* Ag₃Ga (space group Pm-3m, #221), (111) plane strained biaxially by +1.6%: r²SCAN (remark: without LO-TO splitting) highest zone-center phonon frequency 158 cm⁻¹
* Mg₄GeSe₅ (space group I4/m, #87), +1.5% equibiaxial strain in (001), other strain components zero: r²SCAN (remark: without LO-TO splitting) highest zone-center phonon frequency 214 cm⁻¹
* La₃CuGe₃ (space group Imm2, #44): MACE-MPA-0 (machine-learned potential) (remark: without LO-TO splitting) highest zone-center phonon frequency 212 cm⁻¹
* Ta₁₀AgAu (space group C2/m, #12): MACE-MPA-0 (machine-learned potential) (remark: without LO-TO splitting) highest zone-center phonon frequency 156 cm⁻¹
* Sr₄SnS₅ (space group R-3m, #166): PET-MAD-S 1.6 (machine-learned potential) (remark: without LO-TO splitting) highest zone-center phonon frequency 284 cm⁻¹
* tantalum disulphide (space group R-3m, #166): DFT-LDA (remark: without LO-TO splitting) highest zone-center phonon frequency 378 cm⁻¹ [expt.: TaS2 (2H, P63/mmc): highest zone-centre phonon 400 cm⁻¹ (Raman spectroscopy)]
* CoNi₃ (space group R-3m, #166), +2.4% equibiaxial strain in (0001), other strain components zero: MACE-MPA-0 (machine-learned potential) (remark: without LO-TO splitting) highest zone-center phonon frequency 250 cm⁻¹
* rutile germanium(IV) oxide, +1% [110] uniaxial strain: GGA-PBEsol (remark: without LO-TO splitting) highest zone-center phonon frequency 808 cm⁻¹ [expt.: unstrained GeO2 (rutile-type, P42/mnm): highest zone-centre phonon 873 cm⁻¹ (300 K, micro-Raman spectroscopy)]